scandium gallium nitride Sc₅Ga₂N₇ [C2/m, #12] | PBEsol | me* 0.32 m_e
ZrSi3C2Ge2 [P3m1] | PBE | density of states within about 0.2 eV of the Fermi energy 0.308 states/eV per atom
Se₅S [C2, #5] | MACE-MPA-0+D3(BJ) (machine-learned potential) (remark: doubtful: it relaxed to a cell whose proportions differ from the given one's by over 8%) | shear modulus (VRH average) 6.57 GPa | modulus of elasticity (Hill average) 17.69 GPa | Poisson's ratio (Voigt–Reuss–Hill average) 0.346
face-centered cubic titanium, uniaxial [110] strain of +0.8% | GFN1-xTB (tight binding) | V/N 18.4 Å³ per atom; vs observed: unstrained Ti (P63/mmc): volume 17.66 Å³/atom (diffraction)